First-principles data

Formula; Space group; observed; Method; Remark; Result
MnSb2Sr; P4/nmm, no. 129; MnSb2Sr (orthorhombic Pnma): ordered moment = 3.8 μB (for Mn, neutron diffraction); r2SCAN; -; "largest atomic moment 4.16 μB; magnetisation 0.00 T; size of the spin polarisation at Fermi level 0.00 %; lead of parallel spins over the best other order -316 meV per magnetic atom"
AsHMn3; P4/mmm, no. 123; -; r2SCAN; -; "largest atomic moment 3.32 μB; magnetisation 0.59 T; size of the spin polarisation at Fermi level 41 %; lead of parallel spins over the best other order -140 meV per magnetic atom"
Cl6Li3V; C2, no. 5; -; r2SCAN; the magnetic order is undecided; "largest atomic moment 1.74 μB; magnetisation 0.12 T; lead of parallel spins over the best other order 0.0 meV per magnetic atom"
NpPd8; I4/mmm; -; r2SCAN; the magnetic order is undecided; "largest atomic moment 2.91 μB; magnetisation 0.00 T; size of the spin polarisation at Fermi level 0.00 %; lead of parallel spins over the best other order -2 meV per magnetic atom"